MACE-MPA-0 (machine-learned potential) run on MgPb2SnS4 (P2/m, no. 10) finished: atomic volume = 24.3 Å3/atom
GGA-PBEsol run on BaPdAlGa (R3m, no. 160) finished: elastic constant C13 = 27.50 GPa, elastic constant C33 = 74.33 GPa, elastic constant C44 = 14.15 GPa, direction-averaged Drude plasma frequency = 4.135 eV, Drude ħω_p (ab-plane component) = 4.595 eV, ρ0λ averaged over transport directions = 15.32 10⁻¹⁶ Ω m²
PET-OMAD-S (machine-learned potential) run on ordered W0.5Mo0.5Si (P4mm, no. 99) finished: isotropic shear modulus μ (Hill approximation) = 135.1 GPa, isotropic Young's modulus in the Voigt–Reuss–Hill (VRH) scheme = 336.8 GPa, elastic constant C11 = 320.8 GPa, elastic constant C12 = 184.4 GPa, elastic constant C13 = 146.6 GPa, elastic constant C33 = 396.6 GPa
TASK run on ZnMoN2 (P63/mmc, no. 194) finished: me* = 0.55 m0
r²SCAN+D3(BJ)-ATM run on Ba2MgIn3 (Cm, no. 8) finished: average DOS within approximately ±0.2 eV of the Fermi level = 0.483 states/eV per atom
PBEsol+SOC run on Co2Ni2GeSi (P4mm, no. 99) finished: calculated band gap Eg = 0.00 eV
HSE06 run on LaYCN2O2 (P3m1, no. 156) finished: formation energy from the elements = -2.22 eV atom⁻¹
HSEsol run on Y6MoO12 (R-3, no. 148), uniaxial ε_[11-20] = +3%, ε⊥ = 0 finished: calculated minimum direct band gap = 3.708 eV
HSE06 run on Ti3Ru4Ir (R-3m, no. 166) (remark: doubtful: it includes the strain energy of another functional's geometry) finished: formation energy from the elements = -0.62 eV atom⁻¹
MACE-MPA-0 (machine-learned potential) run on Al2O3 (R3m, no. 160) finished: atomic volume = 9.3 Å3/atom; vs experimental value: Al2O3 (R-3c): volume 8.47 Å³/atom (diffraction)
r²SCAN run on ZrSiO4 (I41/amd) finished: formation energy from the elements = -3.47 eV atom⁻¹; vs experimental value: formation enthalpy -3.5092 eV/atom (zircon, 298 K)
r²SCAN run on MnTl12 (Im-3, no. 204) finished: net spin moment = 0.33 μ_B/atom
GGA-PBEsol run on MgGa2SeSTe2 (P1, no. 1) (remark: without LO-TO splitting) finished: highest optical phonon frequency at Γ = 324 cm-1
HSE06 run on α-TeO2 (P41212) finished: calculated band gap Eg = 4.15 eV; vs experimental value: optical gap 3.69 eV (from a Tauc plot for an indirect gap, at room temperature, by diffuse reflectance, on a powder)
GGA-PBEsol run on ordered CdS0.75Se0.25 (P-4m2, no. 115) finished: atomic volume = 25.5 Å3/atom
GGA-PBEsol run on BaAlAu2Ga (I-4m2, no. 119) (remark: without LO-TO splitting) finished: highest optical phonon frequency at Γ = 234 cm-1